GaIn6P7 [R3m] was studied in PBEsol, where its formation enthalpy equals -0.2 eV atom⁻¹.
HfNbVTiO8 [Pmmm] was studied in r2SCAN (remark: doubtful: it includes the strain energy of another functional's geometry), where its formation enthalpy equals -3.1 eV atom⁻¹.
TiMo [Cmmm] was studied in r2SCAN, where its bulk modulus equals 183 GPa.
SnSiGe2 [R3m] (-2.4% uniaxial strain along [0001]) was studied in PBEsol, where its density of states N(E) averaged over approximately E_F ± 0.2 eV equals 0.068 states/eV per atom, its strain energy per atom equals 5.345 meV per atom and its tension-positive uniaxial stress equals -2.967 GPa.
Within PBEsol, ScGaAlN3 [I4mm] (-2% (001) biaxial strain) is found to have a lowest zone-center optical phonon frequency (negative if imaginary) of 160.8 cm-1.
Sc2InAlO6 [R3] (+2% (0001) biaxial strain, out-of-plane dimension fixed) was studied in LDA (remark: doubtful), where its directionally averaged hole effective mass (harmonic mean) equals 1.345 m_0.
rutile stannic oxide [P4_2/mnm] (+3% (001) biaxial strain) was studied in GW (G0W0@PBEsol), where its theoretical E_g (direct) equals 1.718 eV. Measurements on SnO2 (P42/mnm) find a band gap of 3.6 eV (n-type).
Within r2SCAN, BaCrF5 [P2_12_12_1] is found to have a net magnetization of 0.4 Bohr magnetons per atom.
Zr3CN [R3c] was studied in PET-OMat-S (machine-learned potential), where its elastic constant C44 equals 95.53 GPa, its ν_VRH equals 0.269, its longitudinal sound velocity v_l (polycrystalline) equals 6.773 km/s, its transverse acoustic velocity v_T in polycrystalline form equals 3.809 km/s and its Debye temperature derived from elastic moduli equals 511.9 K.
Within PBE, MnCoPtNi [Pmmm] is found to have a formation enthalpy of -0.1 eV atom⁻¹.
CuSn2ZnO4 [P4mm] (at 2 GPa) was studied in r2SCAN+D3(BJ), where its atomic volume equals 14 A^3/atom.
Within r2SCAN, MgO [P42/mnm] (on the lattice of ZnO) is found to have a theoretical E_g (direct) of 4.146 eV. Experimentally, unstrained MgO (rock-salt, Fm-3m) has a band gap of 7.8 eV (approximate).
calcite-type scandium borate [R-3c] (-2% (11-20) biaxial strain) was studied in PBE, where its lattice parameter along the a axis equals 4.747 Å, its length of lattice vector c equals 15.16 Å, its calculated density equals 3.436 g/cm^3, its avg. NN distance r_NN equals 1.529 Å, its shortest center-to-vertex distance in the B coordination polyhedron equals 1.383 Å and its longest B–X distance (X = first-shell neighbor) equals 1.387 Å. Measurements on unstrained ScBO3 (R-3c) find a = 4.754, c = 15.277 Å (powder, X-ray diffraction at ambient conditions). Measurements on unstrained ScBO3 (calcite type, R-3c) find a density of 3.45 g/cm³.
Within r2SCAN+rVV10, Se (selenium) [P3_121] (+1.5% (0001) biaxial strain) is found to have a directionally averaged hole effective mass (harmonic mean) of 0.399 m_0, a strain energy per atom of 0.563 meV per atom and a mean in-plane normal stress in the tension-positive convention of 0.289 GPa. When unstrained Se (trigonal, P3121) is measured, the hole mass is 1.4 m_e (density-of-states).
SnSi7Ge8 [P-4m2] (P = 6 GPa) was studied in PBE0@PBE, where its theoretical E_g (direct) equals 1.285 eV.
Ni2CoPd [P4/mmm] was studied in PW91, where its density of states N(E) averaged over approximately E_F ± 0.2 eV equals 1.155 states/eV per atom, its Fermi velocity averaged over the Fermi surface equals 2.966 10⁵ m/s, its spin polarisation in the vicinity of the Fermi level equals -69.30 % and its maximum spin magnetic moment on a single atom equals 1.845 μB.
Tl [P63/mmc] (-0.5% biaxial strain in the (0001) plane) was studied in PBE (remark: doubtful: the k-mesh, or the interpolation on it, may be too coarse), where its lowest zone-center optical phonon frequency (negative if imaginary) equals 30.24 cm-1.
Within PBE+U, Ba3VF10 [Cmcm] is found to have an atomic volume of 16 A^3/atom.
Within PBE, Y4MnCuTi2O12 [P-1] (-4.5% (001) biaxial strain, out-of-plane dimension fixed) is found to have a maximum spin magnetic moment on a single atom of 3.496 μB, a strain energy per atom of 63.21 meV per atom and a mean in-plane normal stress in the tension-positive convention of -21.02 GPa.
VMo3STe7 [P3m1] was studied in rev-vdW-DF2, where its density of states N(E) averaged over approximately E_F ± 0.4 eV equals 0.309 states/eV per atom, its spin polarisation in the vicinity of the Fermi level equals -14.25 % and its maximum spin magnetic moment on a single atom equals 0.814 μB.
Within RPBE, Ta3SbO10 [Pmm2] is found to have a formation enthalpy of -2.2 eV atom⁻¹.
CaMgPI [R3m] was studied in LDA, where its theoretical E_g (direct) equals 2.255 eV.
Within PBE+D3(BJ), Sn3S5Se [P3m1] (P = 0.5 GPa) is found to have a directionally averaged hole effective mass (harmonic mean) of 0.572 m_0.
Al3As2Sb [Imm2] (+3.38% shear deformation between [100] and [001]) was studied in LDA, where its directionally averaged hole effective mass (harmonic mean) equals 0.195 m_0.
Within PBEsol, Ag3Cu2NiSn2 [R3m] (P = 12 GPa) is found to have a density of states N(E) averaged over approximately E_F ± 0.2 eV of 0.334 states/eV per atom.
IrFe2Pt [P4/mmm] was studied in AM05, where its density of states N(E) averaged over approximately E_F ± 0.4 eV equals 0.945 states/eV per atom and its maximum spin magnetic moment on a single atom equals 2.732 μB. Experiment gives FePt0.5Ir0.5 (alloy) an ordered moment of 3 μB (powder, for Fe, neutron diffraction).
CuBiBr2I2 [P2/m] was studied in PBE+D3(BJ), where its formation enthalpy equals -0.6 eV atom⁻¹.
Within PBE, W2PtNi [Pmmm] is found to have a formation enthalpy of -0.1 eV atom⁻¹.
Ga3NAs2 [P3m1] (+1% uniaxial strain along [0001]) was studied in MACE-MPA-0 (machine-learned potential), where its atomic volume equals 20 A^3/atom.
Within BLYP, In3P2Sb [Imm2] is found to have a formation enthalpy of -0.2 eV atom⁻¹.
Within PBEsol, Mn3Co2Ni [P4/mmm] (+1.6% (001) biaxial strain) is found to have a net magnetization of 2.1 Bohr magnetons per atom.
Within PBEsol, Co3GeSnS2 [R-3m] (-0.5% (0001) biaxial strain) is found to have an ε_⊥ (normal to the (0001) plane) of 0.366 %.